Calculated properties

compound & space group & theory & remark & net moment [μB per atom] & expt. \\
\hline
V$_2$CAs & P6$_3$/mmc & r2SCANh & - & 0.00 & - \\
CsGdZnTe3 & Cmcm & revPBE+D3 & in its own antiferromagnetic order & 0.00 & - \\
Cr$_3$B$_4$ & Immm & HSEsol & in its own antiferromagnetic order & 0.00 & - \\
C15 YFe$_2$ & Fd-3m & RPBE & - & 1.18 & saturation moment per atom = 0.9667 μB (4.2 K, saturation magnetization) \\
daubréelite (FeCr$_2$S$_4$) & - & PBE+D3 & D3 may have made this false & 0.29 & saturation moment per atom = 0.214 μB (spinel) \\
PbTaSe2 & P-6m2 & B3LYP & - & 0.05 & - \\
tephroite (Mn$_2$SiO$_4$) & - & PBE+U & in its own antiferromagnetic order & 0.00 & - \\
GdScO$_3$ & Pnma & HSE06+D3 & in its own antiferromagnetic order & 0.00 & - \\
MgCu2-type TmPt$_2$ & - & r2SCANh & 4f moments left out & 0.00 & - \\
α-Gd & - & rev-vdW-DF2 & in its own antiferromagnetic order & 0.00 & saturation moment per atom = 7.6 μB (from low-temperature saturation magnetisation) \\
C15 LuFe$_2$ & Fd-3m & vdW-DF-cx & - & 0.95 & saturation moment per atom = 0.99 μB (C15) \\
α′-NaV$_2$O$_5$ & - & B3LYP & in its own antiferromagnetic order & 0.00 & - \\